PBEsol+U predicts that MnHfO3 (manganese hafnium oxide) (space group R3c, rhombohedral) (under biaxial strain of +0.75% in the (0001) plane) has a largest on-site spin moment of 4.581 μ_B.
DFT-PBE predicts that BiFe2AlO6 (space group R3) (+2.4% shear strain between [1-100] and [0001]) has a largest on-site spin moment of 3.709 μ_B, an E_strained − E_unstrained of 1.063 meV per atom and a shear stress σs of 1.250 GPa.
BLYP predicts that Sr4PtO6 (strontium platinum oxide) (space group R-3c, rhombohedral) (+2% [1-100] uniaxial strain) (remark: doubtful) has a direction-averaged hole mass mh (harmonic mean) of 3.003 m₀.
DFT (LDA) gives WC-type VN (space group P-6m2) a volume per atom of 8.2 Å^3/atom. In the lab, VN (Fm-3m) shows a volume of 8.77 Å³/atom (diffraction).
DFT-PBE predicts that zinc blende gallium nitride has a bulk modulus of 172 GPa. Experiment gives GaN (hexagonal, P63mc) a bulk modulus of 188 GPa.
rigid-ion Morse (force field) gives MgZnSiO4 (space group I212121, orthorhombic) (+0.5% [010] uniaxial strain) a volume per atom of 11.5 Å^3/atom.
PET-OMAD-S (machine-learned potential) predicts that CuAu-type copper indium sulfide has a c44 of 32.28 GPa, a polycrystalline Poisson's ratio ν (Hill average) of 0.354, a polycrystalline longitudinal sound velocity of 4.641 km s⁻¹, a transverse sound velocity vt of the polycrystalline aggregate of 2.205 km s⁻¹ and a ΘD (elastic) of 268.6 K. Experimentally, CuInS2 (chalcopyrite, I-42d) has a Debye temperature of 264 K.
DFT-PBE predicts that ordered Sc0.75Ga0.25N (space group C2/m, monoclinic) has an electron band mass of 0.32 m₀.
Stillinger-Weber (force field) predicts that Zn4SSe2Te (space group P3m1, trigonal) (under biaxial strain of +0.8% in the (0001) plane) has an E_strained − E_unstrained of 1.637 meV per atom and an average in-plane normal stress (+ tensile, − compressive) of 1.374 GPa.
DFT (LDA) gives tantalum phosphide (TaP) (space group P-6m2, hexagonal) (under biaxial strain of +2.4% in the (0001) plane) (remark: without LO-TO splitting) a top zone-centre optical mode of 366 cm-1. Experimentally, unstrained TaP (non-centrosymmetric body-centred tetragonal (NbAs type), I41md) has a highest zone-centre phonon of 410.9 cm⁻¹ (single crystal, 300 K, polarized micro-Raman).
PET-OMAD-S (machine-learned potential) gives 1T'-TaTe2 (space group C2/m) (remark: doubtful: it includes the strain energy of another functional's geometry) an enthalpy of formation of -0.37 eV atom⁻¹.
DFT-PBEsol gives ordered In0.375Al0.625Sb (space group Cm, monoclinic) (+3% equibiaxial strain in (010), other strain components zero) an average nearest-neighbor distance ⟨dNN⟩ of 2.744 Å, a shortest Sb nearest-neighbour distance of 2.708 Å and a maximum first-shell bond length around antimony of 2.877 Å.
SevenNet-l3i5 (machine-learned potential) gives Ba2PCl (space group R-3m) (-1.5% biaxial strain in the (10-10) plane) a volume per atom of 35.1 Å^3/atom. As measured, unstrained Ba2PCl (R-3m) has a volume of 35.15 Å³/atom (diffraction).
DFT (LDA) gives HfSiO4 (space group F-43m) (on the lattice of TiSiO4) a calculated Eg^dir of 4.837 eV.
DFT-PBE predicts that MnPt4 intermetallic (space group I4/mmm, tetragonal) has an electronic DOS in a window of about ±0.2 eV centered on the Fermi energy of 1.192 states/eV per atom, an electron spin polarization in an energy window around EF of 31.53 % and a largest on-site spin moment of 3.620 μ_B.
DFT (r2SCAN) predicts that SrSbP (space group P4/nmm) (+0.8% biaxial strain in the (001) plane) has an out-of-plane strain ε⊥ for the (001) orientation of -0.144 %.
r2SCAN+D3(BJ) predicts that ZrSnS4 (zirconium tin sulfide) (space group P-3m1, trigonal) has a volume per atom of 22.8 Å^3/atom.
PBE+D3(BJ) predicts that a nanosheet of ordered GaSe0.5S0.5 has an average two-dimensional elastic modulus E2D of 71.14 N/m.
DFT-PBE predicts that CrAuZn2 intermetallic (space group P4/mmm, tetragonal) (remark: not the ground state) has a magnetic moment per atom of 0.84 μ_B/atom.
PBE+U gives Li3Fe3TiO8 (space group R-3m) an enthalpy of formation of -2.24 eV atom⁻¹.
hybrid DFT (HSE06) gives HfSnO4 (hafnium tin oxide) (space group P-4m2, tetragonal) a calculated Eg^dir of 3.576 eV.
DFT-PBEsol predicts that Mg2LaNi9 intermetallic (space group R-3m, rhombohedral) (under biaxial strain of -1% in the (0001) plane) (remark: doubtful) has a magnetic moment per atom of 0.14 μ_B/atom.
PBE0@PBE predicts that Mg3ZnSn2O8 (magnesium zinc tin oxide) (space group R-3m, rhombohedral) has a calculated Eg^dir of 3.879 eV.
AM05 gives Ta3VO8 (tantalum vanadium oxide) (space group Immm, orthorhombic) (at 20 GPa) a magnetic moment per atom of 0.21 μ_B/atom.